DFT results

## chalcopyrite CuInSe2 (space group I-42d), +1.5% biaxial strain in the (001) plane
DFT (LDA) results
calculated band gap: 0.0 eV
lab value: unstrained CuInSe2 (chalcopyrite, I-42d): band gap 0.98 eV

## K$_2$HgAs (space group P6$_3$/mmc), +1% biaxial strain in the (10-10) plane
DFT (PBEsol) results
density of states within about 0.2 eV of the Fermi level: 0.677 states/eV per atom
energy relative to the unstrained cell: 0.216 meV/atom
mean in-plane stress, positive in tension: 0.218 GPa

## MgW$_2$ (space group Fd$\bar{3}$m)
DFT (PBE) results
energy of formation: 0.5 eV per atom

## KLiTe (space group P4/nmm)
DFT (LDA) results
calculated smallest direct gap: 2.201 eV

## Zn$_3$S$_2$Se (space group Cm), -0.8% uniaxial strain along [100]
DFT (r2SCAN) results
longest distance from Se to its first shell of neighbours: 2.442 Å
mean transverse strain: 0.243 %

## InGaAlP$_3$ (space group Cm), +0.5% uniaxial strain along [010]
GFN1-xTB (tight binding) results
energy relative to the unstrained cell: 0.151 meV/atom
uniaxial stress, positive in tension: 0.447 GPa

## SnZrS$_2$Te$_2$ (space group P$\bar{6}$m2)
DFT (LDA) results
energy of formation: -0.5 eV per atom

## LaLuO2S (space group P3m1), +1.5% biaxial strain in the (0001) plane
SevenNet-l3i5 (machine-learned potential) results
energy relative to the unstrained cell: 4.553 meV/atom
mean in-plane stress, positive in tension: 2.196 GPa

## PdAu (space group R$\bar{3}$m), +1.6% biaxial strain in the (0001) plane
PET-MAD-S 1.6 (machine-learned potential) results
volume: 17 Å³ per atom

## ilmenite-type MnGeO$_3$ (space group R$\bar{3}$)
MACE-MPA-0 (machine-learned potential) results
volume: 11 Å³ per atom
lab value: MnGeO3 (Pbca): volume 12.20 Å³/atom (diffraction)

## Bi$_4$O$_4$Cl$_3$Br (space group Amm2), +1.5% biaxial strain in the (001) plane
PBE+D3(BJ) results
remark: doubtful
hole mass (harmonic mean over directions): 4.410 m_e

## CSi$_2$O$_6$ (space group C222)
DFT (LDA) results
density: 2.640 g/cm³
mean distance to the nearest neighbour: 1.475 Å
lattice constant a: 4.868 Å
lattice constant b: 8.093 Å
lattice constant c: 5.242 Å
mean distance from the C site to its 4 nearest neighbours: 1.366 Å